1. (100) tetragonal strontium hafnium oxide surface, 8.6 Å film: DFT-PBE ionization potential (IP) 6.04 eV
2. AlLuNiRe (F$\bar{4}$3m, No. 216), neutral v$_{\mathrm{Al}}$ defect, 32-atom cell: DFT-PBE average DOS within approximately ±0.4 eV of the Fermi level 0.901 states/eV per atom
3. zinc-blende SnC (F-43m), Bi substituting for Sn, 1 in 16: DFT-PBEsol (remark: doubtful: the moment doesn't fit the electron count, so bands are partly filled on this k-mesh) calculated maximum gap around the Fermi energy 0.452 eV, calculated highest occupied to lowest unoccupied eigenvalue gap 0.000 eV
4. ordered SnSe$_{0.5}$S$_{1.5}$ (P1, No. 1): DFT-PBEsol mass density 4.031 g/cm³, average distance from each atom to its closest neighbor 2.435 Å, mean separation ⟨d⟩ between sulfur and its 2 closest neighbors 2.416 Å, mean separation ⟨d⟩ between selenium and its 2 closest neighbors 2.538 Å
5. (010) Fe$_2$Ni surface (Immm, No. 71), 8.4 Å film: DFT-PBEsol surface energy 2.72 J/m^2
6. S$_2$Se$_2$VW (P$\bar{6}$m2, No. 187), Sb$_{\mathrm{S}}$ defect, 1 in 8: PBE+D3(BJ) cell parameter a 3.234 Å, unit-cell edge length c 12.24 Å, ⟨d⟩ from the doped site to its 3 NNs 2.750 Å, atomic volume change ΔΩ/Ω$_0$ 1.155 %
7. Au$_8$Ge$_3$Pb (P$\bar{4}$m2, No. 115): DFT-PBEsol E$_f$ 0.14 eV atom⁻¹
8. (110) GeSiTi surface (F222, No. 22), 6.3 Å film: DFT-PBE calculated VBM–CBM gap 0.00 eV
9. indium(II) telluride, slab model of the (001) surface, about 9 Å thick: DFT-PBE electron work function 4.62 eV
10. (10$\bar{1}$1) rhombohedral cadmium metatitanate surface, 4.3 Å film: DFT-r2SCAN CBM depth below vacuum 3.21 eV
11. TiW7 (P2/m), neutral Ti-on-W antisite (site 2 of 4), 32-atom cell, Ti-rich: PET-OMat-S (machine-learned potential) formation energy E$_f$ 0.00 eV
12. (010) CoCuSi$_2$ surface (Pmc2$_1$, No. 26), 16.9 Å film: AM05 average DOS within approximately ±0.2 eV of the Fermi level 0.428 states/eV per atom
13. ordered PdSe$_{0.25}$S$_{1.75}$ (R3, No. 146): DFT-PBE average DOS within approximately ±0.4 eV of the Fermi level 0.567 states/eV per atom
14. (001) α-lead difluoride surface (Pnma, No. 62), 11.5 Å film: DFT-r2SCAN CBM depth below vacuum 1.71 eV
15. ordered In$_{0.8}$Ga$_{0.2}$As$_{0.8}$Sb$_{0.2}$ (Cm, No. 8), neutral As$_{\mathrm{In}}$ defect (site 2 of 4), 30-atom cell, from the pure elements: r²SCAN+D3(BJ) (remark: doubtful: it includes the strain energy of another functional's geometry) formation energy E$_f$ 2.13 eV
16. (010) dialuminum triselenide surface (Cc, No. 9), 10.0 Å film: DFT-r2SCAN surface energy 0.48 J/m^2
17. SSeW (P$\bar{3}$m1, No. 164), free-standing 2D crystal, 4 layers: r²SCAN+D3(BJ) ionization potential (IP) 4.67 eV
18. GeSi$_4$Sn (P$\bar{1}$, No. 2), neutral v$_{\mathrm{Ge}}$ defect, 36-atom cell: DFT-PBEsol average displacement of first-nearest-neighbor atoms away from the defect site -0.310 Å, maximum host-atom displacement 0.562 Å
19. TaNbCN (R-3m), (11-20) surface, 4.7 Å film: DFT-PBEsol average DOS within approximately ±0.2 eV of the Fermi level 0.609 states/eV per atom
20. ordered Cd$_{0.75}$Hg$_{0.25}$Se$_{0.5}$S$_{0.5}$ (Pm, No. 6): PBE+D3 conduction-band effective mass 0.05 m₀
21. (001) AgS$_3$Ta surface (Pnma, No. 62), 6.1 Å film: DFT-PBEsol surface energy 0.17 J/m^2
22. wurtzite zinc(II) sulfide (P6$_3$mc, No. 186), neutral F$_{\mathrm{i}}$ defect, 36-atom cell, Zn-rich: optB86b-vdW (remark: doubtful: it includes the strain energy of another functional's geometry) formation energy E$_f$ -0.96 eV
23. CoSiV (Pnma, No. 62): DFT-PBE cell volume per atom 12.0 Å3/atom; vs measured: volume = 12.23 Å³/atom (293 K, diffraction)
24. Ag$_4$BiIn$_7$ (Amm2, No. 38): DFT-PBE bulk modulus B$_0$ 49 GPa
25. (100) NRuW surface (P4/nmm, No. 129), 7.1 Å film: DFT-PBE electron work function 4.59 eV
26. CNZr$_2$ (Pm, No. 6): DFT-PBEsol average DOS within approximately ±0.4 eV of the Fermi level 0.352 states/eV per atom
27. NbS$_4$Sb (P$\bar{6}$m2, No. 187), Ti$_{\mathrm{Nb}}$ defect, 1 in 4: DFT-r2SCAN average DOS within approximately ±0.4 eV of the Fermi level 0.403 states/eV per atom, spin polarisation in the vicinity of the Fermi level 5.40 %, total spin magnetic moment of the cell 2.373 μB, largest local spin magnetic moment μ$_{spin}$ 0.430 μB
28. CSi$_7$ (P$\bar{4}$3m, No. 215), neutral H$_{\mathrm{i}}$ defect, 32-atom cell: DFT-PBE maximum host-atom displacement 1.765 Å
29. HfTiVN3 (P3m1): r²SCAN+rVV10 (remark: doubtful: it includes the strain energy of another functional's geometry) E$_f$ -1.70 eV atom⁻¹
30. InGa3Se4 (P3m1), Sb substituting for Se (site 3 of 4), 1 in 16: PBEsol+D3(BJ) calculated highest occupied to lowest unoccupied eigenvalue gap 0.000 eV
31. SrCdZnAs2 (P3m1), (11-20) surface, 8.6 Å film: DFT-PBE CBM depth below vacuum 3.31 eV
32. (010) GeN$_4$Si$_2$ surface (P2$_1$/m, No. 11), 5.9 Å film: DFT-PBEsol surface energy 2.52 J/m^2